First-principles data

| compound | symmetry | case | method | remark | result | observed |
|---|---|---|---|---|---|---|
| LiInCu4 | F-43m | - | r2SCAN meta-GGA | - | E_form -0.10 eV atom⁻¹ | - |
| KAlO2 | P4_12_12 | - | r2SCAN+D3(BJ)-ATM | - | theoretical direct band gap 4.655 eV | - |
| BaSnO3 | C2/m | - | DFT (PBEsol) | - | mean atomic volume 16.5 Å³ per atom | BaSnO3 (Pm-3m): volume 13.87 Å³/atom (diffraction) |
| TaAlB | Cmcm | - | DFT (PBEsol) | - | density of electronic states g(E) within roughly 0.2 eV on either side of the Fermi level 0.343 states/eV per atom; direction-averaged Drude plasma frequency 4.995 eV; (ρλ)_avg over directions 12.17 10⁻¹⁶ Ω m² | - |
| Mg3VO4 | P2/c | (100) in-plane biaxial strain of -3.6% | GW (G₀W₀@r2SCAN) | - | theoretical direct band gap 3.645 eV | - |
| Pd4InGaAl4 | C2/m | at 9 GPa | DFT (PBEsol) | - | mean atomic volume 15.6 Å³ per atom | - |
| Cs2K2Cu3Ag | Pmm2 | - | r2SCAN meta-GGA | doubtful: two programs disagree under PBEsol | c-axis lattice parameter 12.54 Å | - |
| CdAl2GeN4 | I-42m | - | r2SCAN meta-GGA | without LO-TO splitting | highest Γ-point phonon frequency 737 cm-1 | - |
| Mg3ZnS2Te2 | Pmm2 | - | HSE06 hybrid DFT | - | theoretical direct band gap 2.697 eV | - |
| Au2B2STe2Se | C2 | - | DFT (PBEsol) | - | minimum optical phonon frequency ω_min at the Γ point (imaginary modes negative) -29.65 cm-1 | - |
| PdAu5 | Cmmm | - | HISS | - | theoretical band-gap energy 0.00 eV | - |
| BaMg3C4N8 | R-3m | - | DFT (PBEsol) | - | bulk modulus B 82 GPa | - |